Computed values

crystal & symmetry & system & theory & remark & result & lab value \\
\hline
TaW2 & Fmmm & +1.5% uniaxial strain along [010], other dimensions held & EAM (force field) & - & strain energy per atom 4.962 meV per atom; σ$_{uniaxial}$ (tensile > 0) 6.357 GPa & - \\
Cd2SeTe & P-4m2 & +3% biaxial strain in the (001) plane, other dimensions held & HSE06@PBE & - & calculated E$_{g}$ 1.10 eV & - \\
TaWC$_{2}$ & Pmm2, No. 25 & - & r2SCAN meta-GGA & - & volume per atom 11.0 A^3/atom & - \\
half-Heusler YNiBi & - & - & DFT (PBEsol) & - & K$_{0}$ 90 GPa & - \\
WS$_{2}$ & - & two-dimensional structure & SCAN & without LO-TO splitting & maximum zone-center phonon frequency (no LO-TO splitting) 441 cm-1 & - \\
GaAlO$_{3}$ & R3, No. 146 & +1.5% (0001) biaxial strain & HSE06@PBE & - & calculated direct gap E$_{g}$,dir 4.984 eV & GaAlO3 (alloy, R-3c): band gap 6.45 eV (film, XPS energy-loss onset) \\
WSe$_{3}$ & P2$_{1}$/c, No. 14 & - & DFT (PBEsol) & - & volume per atom 28.6 A^3/atom & - \\
ScGaSi$_{2}$O$_{7}$ & C2, No. 5 & - & DFT (PBE) & doubtful: it includes the strain energy of another functional's geometry & formation energy -2.65 eV atom⁻¹ & - \\
RuCo5 & Amm2 & -3% biaxial strain in the (100) plane & SevenNet-l3i5 (machine-learned potential) & - & strain energy per atom 27.24 meV per atom; average in-plane stress (σ$_{xx}$ + σ$_{yy}$)/2 (tensile > 0) -13.31 GPa & - \\
FeCo$_{3}$S$_{8}$ & R$\bar{3}$, No. 148 & +2% (0001) biaxial strain, out-of-plane dimension fixed & DFT (PBE) & - & DOS within ~0.4 eV of E$_{F}$ 0.434 states/eV per atom; near-E$_{F}$ spin polarization 61.31 %; maximum site-projected spin moment 0.895 Bohr magnetons; average in-plane stress (σ$_{xx}$ + σ$_{yy}$)/2 (tensile > 0) 5.473 GPa & - \\
Ga$_{3}$AlN$_{4}$ & Cm, No. 8 & Cm chemical order, 33% hetero-pairs & revPBE & doubtful: it includes the strain energy of another functional's geometry & formation energy -0.72 eV atom⁻¹ & - \\
La$_{2}$RuMnO$_{6}$ & Fm$\bar{3}$m, No. 225 & - & DFT-LDA & - & calculated E$_{g}$ 0.00 eV & - \\
Sn$_{3}$SSe$_{5}$ & P3m1, No. 156 & - & HSEsol & - & calculated E$_{g}$ 1.05 eV & Sn3SSe5 (alloy, P-3m1): optical gap 1.41 eV (300 K, piezoreflectance) \\
Y$_{2}$InN$_{3}$ & P$\bar{3}$m1, No. 164 & at a pressure of 10 GPa & DFT (PBEsol) & - & lowest zone-center optical phonon frequency (negative if imaginary) 110.8 cm-1; relative permittivity ε$_{r}$ (electronic contribution, averaged over directions) 9.057 & - \\
LaLuO3 & P3m1 & - & PW91 & - & calculated direct gap E$_{g}$,dir 3.724 eV & LaLuO3 (perovskite, Pnma): optical gap 5.6 eV \\
Ca3O2Se & P-3m1 & - & DFT (PBEsol) & - & formation energy -2.52 eV atom⁻¹ & - \\